Calculated properties

compound  symmetry  expt.  theory  remark  result
Sr5Bi2O2  P4/mmm  -  Boltzmann equation in r2SCAN  -  coherence fraction κC/(κP + κC) at 300 K from r2SCAN BTE calculations 7.69 %; κL,max/κL,min at 300 K (r2SCAN, BTE) 1.18; lowest directional κL at 300 K (r2SCAN) 1.93 W/(m K); mean fractional phonon linewidth at T = 300 K from r²SCAN Boltzmann transport calculations 4.80 %; orientation-averaged phonon thermal conductivity at 300 K from r²SCAN Boltzmann transport calculations 2.16 W/(m K)
LaPO4  P21/c  thermal conductivity = 3.61 W/(m K) (polycrystal, 298 K, from thermal diffusivity)  Boltzmann equation in r2SCAN  -  coherence fraction κC/(κP + κC) at 300 K from r2SCAN BTE calculations 9.15 %; κL,max/κL,min at 300 K (r2SCAN, BTE) 1.53; minimum over directions of the lattice thermal conductivity κl at 300 K from r2SCAN Boltzmann transport 2.84 W/(m K); mean phonon Γ/ω (r2SCAN, 300 K) 1.7 %; isotropic average of the lattice thermal conductivity at 300 K at the r2SCAN level 3.45 W/(m K)
chalcopyrite ZnGeSb2  -  -  Boltzmann equation in r2SCAN+rVV10  -  coherence fraction κC/(κP + κC) at 300 K from r2SCAN BTE calculations 0.85 %; lattice thermal conductivity anisotropy κ_max/κ_min at 300 K (dispersion-corrected r2SCAN) 1.04; smallest principal value of the lattice thermal conductivity tensor at 300 K from r²SCAN with van der Waals interactions 16.27 W/(m K); mode-averaged phonon linewidth normalized by frequency at 300 K in r2SCAN with van der Waals corrections 0.6 %; orientation-averaged phonon thermal conductivity at 300 K from r²SCAN Boltzmann transport calculations 16.73 W/(m K)
NaSbI4  C2/m  -  Boltzmann equation in r2SCAN+rVV10  -  coherence fraction κC/(κP + κC) at 300 K from r2SCAN BTE calculations 14.60 %; κL,max/κL,min at 300 K (r2SCAN, BTE) 4.59; minimum over directions of the lattice thermal conductivity κl at 300 K from r2SCAN Boltzmann transport 0.33 W/(m K); mean fractional phonon linewidth at T = 300 K from r²SCAN Boltzmann transport calculations 7.68 %; orientation-averaged phonon thermal conductivity at 300 K from r²SCAN Boltzmann transport calculations 0.82 W/(m K)
olivine-type NaGdGeO4  -  -  Boltzmann equation in r2SCAN  -  coherence fraction κC/(κP + κC) at 300 K from r2SCAN BTE calculations 7.66 %; mean fractional phonon linewidth at T = 300 K from r²SCAN Boltzmann transport calculations 2.28 %
GaAl2N3  Cm, No. 8  -  Boltzmann equation in r2SCAN  -  coherence fraction κC/(κP + κC) at 300 K from r2SCAN BTE calculations 0.10 %; κL,max/κL,min at 300 K (r2SCAN, BTE) 1.47; minimum over directions of the lattice thermal conductivity κl at 300 K from r2SCAN Boltzmann transport 105.80 W/(m K); mean fractional phonon linewidth at T = 300 K from r²SCAN Boltzmann transport calculations 0.27 %; isotropic average of the lattice thermal conductivity at 300 K at the r2SCAN level 129.2 W/(m K)
CaFeOSe  Pnma, No. 62  -  Boltzmann equation in r2SCAN  -  coherence fraction κC/(κP + κC) at 300 K from r2SCAN BTE calculations 3.66 %; mean fractional phonon linewidth at T = 300 K from r²SCAN Boltzmann transport calculations 1.69 %
BaP2  P21/c, No. 14  -  Boltzmann equation in r2SCAN+rVV10  -  coherence fraction κC/(κP + κC) at 300 K from r2SCAN BTE calculations 18.37 %; κL,max/κL,min at 300 K (r2SCAN, BTE) 1.11; minimum over directions of the lattice thermal conductivity κl at 300 K from r2SCAN Boltzmann transport 0.76 W/(m K); mean fractional phonon linewidth at T = 300 K from r²SCAN Boltzmann transport calculations 4.28 %; orientation-averaged phonon thermal conductivity at 300 K from r²SCAN Boltzmann transport calculations 0.80 W/(m K)
Al2CS  I-42d, No. 122  -  Boltzmann equation in r2SCAN  -  coherence fraction κC/(κP + κC) at 300 K from r2SCAN BTE calculations 0.40 %; κL,max/κL,min at 300 K (r2SCAN, BTE) 1.12; minimum over directions of the lattice thermal conductivity κl at 300 K from r2SCAN Boltzmann transport 62.20 W/(m K); mean fractional phonon linewidth at T = 300 K from r²SCAN Boltzmann transport calculations 0.29 %; orientation-averaged phonon thermal conductivity at 300 K from r²SCAN Boltzmann transport calculations 64.62 W/(m K)
scandium oxide (Sc2O3)  R-3c, No. 167  Sc2O3 (bixbyite, Ia-3): thermal conductivity = 16.5 W/(m K) (303 K, undoped)  Boltzmann equation in r2SCAN  -  coherence fraction κC/(κP + κC) at 300 K from r2SCAN BTE calculations 3.11 %; κL,max/κL,min at 300 K (r2SCAN, BTE) 1.00; minimum over directions of the lattice thermal conductivity κl at 300 K from r2SCAN Boltzmann transport 15.53 W/(m K); mean fractional phonon linewidth at T = 300 K from r²SCAN Boltzmann transport calculations 1.39 %; orientation-averaged phonon thermal conductivity at 300 K from r²SCAN Boltzmann transport calculations 15.54 W/(m K)
MgSb2O6  P42/mnm  -  Boltzmann equation in r2SCAN  -  coherence fraction κC/(κP + κC) at 300 K from r2SCAN BTE calculations 1.03 %; κL,max/κL,min at 300 K (r2SCAN, BTE) 1.20; minimum over directions of the lattice thermal conductivity κl at 300 K from r2SCAN Boltzmann transport 27.51 W/(m K); mean fractional phonon linewidth at T = 300 K from r²SCAN Boltzmann transport calculations 0.71 %; orientation-averaged phonon thermal conductivity at 300 K from r²SCAN Boltzmann transport calculations 29.35 W/(m K); direction-averaged κL (r2SCAN, 300 K, 50 nm grains) 10.5 W/(m K)
YFeSbO6  C2, No. 5  -  Boltzmann equation in r2SCAN  -  coherence fraction κC/(κP + κC) at 300 K from r2SCAN BTE calculations 3.04 %; mean phonon Γ/ω (r2SCAN, 300 K) 1.6 %
cobalt antimony sulfide (CoSbS)  P213, No. 198  CoSbS (phase not stated): thermal conductivity = 9.6 W/(m K) (298 K)  Boltzmann equation in r2SCAN+rVV10  -  coherence fraction κC/(κP + κC) at 300 K from r2SCAN BTE calculations 0.46 %; κL,max/κL,min at 300 K (r2SCAN, BTE) 1.00; minimum over directions of the lattice thermal conductivity κl at 300 K from r2SCAN Boltzmann transport 16.38 W/(m K); mean fractional phonon linewidth at T = 300 K from r²SCAN Boltzmann transport calculations 0.33 %; orientation-averaged phonon thermal conductivity at 300 K from r²SCAN Boltzmann transport calculations 16.38 W/(m K)
HgIn4P4S  R3m, No. 160  -  Boltzmann equation in r2SCAN  -  coherence fraction κC/(κP + κC) at 300 K from r2SCAN BTE calculations 1.41 %; κL,max/κL,min at 300 K (r2SCAN, BTE) 3.89; minimum over directions of the lattice thermal conductivity κl at 300 K from r2SCAN Boltzmann transport 1.54 W/(m K); mean fractional phonon linewidth at T = 300 K from r²SCAN Boltzmann transport calculations 1.88 %; orientation-averaged phonon thermal conductivity at 300 K from r²SCAN Boltzmann transport calculations 4.50 W/(m K); direction-averaged κL (r2SCAN, 300 K, 20 nm grains) 1.96 W/(m K)
SiTeSe  P21/c, No. 14  -  Boltzmann equation in r2SCAN+D4  -  coherence fraction κC/(κP + κC) at 300 K from r2SCAN BTE calculations 4.93 %; orientation-averaged phonon thermal conductivity at 300 K from r²SCAN Boltzmann transport calculations 1.37 W/(m K); mode-averaged phonon linewidth normalized by frequency at 300 K in r2SCAN with van der Waals corrections 1.4 %; minimum over directions of the lattice thermal conductivity κl at 300 K from r2SCAN Boltzmann transport 0.54 W/(m K); lattice thermal conductivity anisotropy κ_max/κ_min at 300 K (dispersion-corrected r2SCAN) 4.13
MgScCrS4  Imma  -  Boltzmann equation in r2SCAN  -  coherence fraction κC/(κP + κC) at 300 K from r2SCAN BTE calculations 2.01 %; mean phonon Γ/ω (r2SCAN, 300 K) 0.8 %
Ag2BeSiTe4  I-4, No. 82  -  Boltzmann equation in r2SCAN  -  coherence fraction κC/(κP + κC) at 300 K from r2SCAN BTE calculations 6.00 %; κL,max/κL,min at 300 K (r2SCAN, BTE) 1.19; minimum over directions of the lattice thermal conductivity κl at 300 K from r2SCAN Boltzmann transport 1.39 W/(m K); mean phonon Γ/ω (r2SCAN, 300 K) 2.7 %; orientation-averaged phonon thermal conductivity at 300 K from r²SCAN Boltzmann transport calculations 1.57 W/(m K)
Na2Sn(C2O4)2  C2/c, No. 15  -  Boltzmann equation in r2SCAN  -  coherence fraction κC/(κP + κC) at 300 K from r2SCAN BTE calculations 40.52 %; κL,max/κL,min at 300 K (r2SCAN, BTE) 1.42; minimum over directions of the lattice thermal conductivity κl at 300 K from r2SCAN Boltzmann transport 0.76 W/(m K); mean fractional phonon linewidth at T = 300 K from r²SCAN Boltzmann transport calculations 7.22 %; isotropic average of the lattice thermal conductivity at 300 K at the r2SCAN level 0.877 W/(m K)
BiSbTe3  P2/m  BiSbTe3 (R-3m): thermal conductivity = 1 W/(m K) (lattice part, p-type)  Boltzmann equation in r2SCAN+rVV10  relaxed again to a volume 9% larger than its try's  coherence fraction κC/(κP + κC) at 300 K from r2SCAN BTE calculations 10.39 %; κL,max/κL,min at 300 K (r2SCAN, BTE) 3.56; smallest principal value of the lattice thermal conductivity tensor at 300 K from r²SCAN with van der Waals interactions 0.525 W/(m K); mode-averaged phonon linewidth normalized by frequency at 300 K in r2SCAN with van der Waals corrections 2.9 %; orientation-averaged phonon thermal conductivity at 300 K from r²SCAN Boltzmann transport calculations 1.39 W/(m K)
Cu2Al2Te3Se  C2, No. 5  -  Boltzmann equation in r2SCAN  -  coherence fraction κC/(κP + κC) at 300 K from r2SCAN BTE calculations 0.92 %; κL,max/κL,min at 300 K (r2SCAN, BTE) 1.15; minimum over directions of the lattice thermal conductivity κl at 300 K from r2SCAN Boltzmann transport 7.07 W/(m K); mean fractional phonon linewidth at T = 300 K from r²SCAN Boltzmann transport calculations 1.46 %; orientation-averaged phonon thermal conductivity at 300 K from r²SCAN Boltzmann transport calculations 7.69 W/(m K)
MgZn3Te4  P-43m, No. 215  -  Boltzmann equation in r2SCAN+rVV10  -  coherence fraction κC/(κP + κC) at 300 K from r2SCAN BTE calculations 1.00 %; κL,max/κL,min at 300 K (r2SCAN, BTE) 1.00; minimum over directions of the lattice thermal conductivity κl at 300 K from r2SCAN Boltzmann transport 12.28 W/(m K); mean fractional phonon linewidth at T = 300 K from r²SCAN Boltzmann transport calculations 1.00 %; average κ_lat (r2SCAN+vdW, 300 K) 12.28 W/(m K)
In2AlP3  I-4m2, No. 119  -  Boltzmann equation in r2SCAN+rVV10  -  coherence fraction κC/(κP + κC) at 300 K from r2SCAN BTE calculations 0.24 %; κL,max/κL,min at 300 K (r2SCAN, BTE) 1.48; minimum over directions of the lattice thermal conductivity κl at 300 K from r2SCAN Boltzmann transport 26.10 W/(m K); mode-averaged phonon linewidth normalized by frequency at 300 K in r2SCAN with van der Waals corrections 0.5 %; orientation-averaged phonon thermal conductivity at 300 K from r²SCAN Boltzmann transport calculations 34.41 W/(m K)
1T-SnSe2  P-3m1  thermal conductivity = 6.9 W/(m K) (single crystal, in the basal plane, 300 K, laser flash)  Boltzmann equation in r2SCAN+rVV10  -  coherence fraction κC/(κP + κC) at 300 K from r2SCAN BTE calculations 1.00 %; κL,max/κL,min at 300 K (r2SCAN, BTE) 6.48; minimum over directions of the lattice thermal conductivity κl at 300 K from r2SCAN Boltzmann transport 1.49 W/(m K); mean fractional phonon linewidth at T = 300 K from r²SCAN Boltzmann transport calculations 1.50 %; orientation-averaged phonon thermal conductivity at 300 K from r²SCAN Boltzmann transport calculations 6.95 W/(m K)
Ba4Zr3O10  I4/mmm  -  Boltzmann equation in r2SCAN  -  coherence fraction κC/(κP + κC) at 300 K from r2SCAN BTE calculations 18.03 %; r2SCAN anisotropy ratio (max/min) of the lattice thermal conductivity κL at 300 K 1.72; lowest directional κL at 300 K (r2SCAN) 2.06 W/(m K); mean phonon Γ/ω (r2SCAN, 300 K) 4.6 %; orientation-averaged phonon thermal conductivity at 300 K from r²SCAN Boltzmann transport calculations 3.05 W/(m K)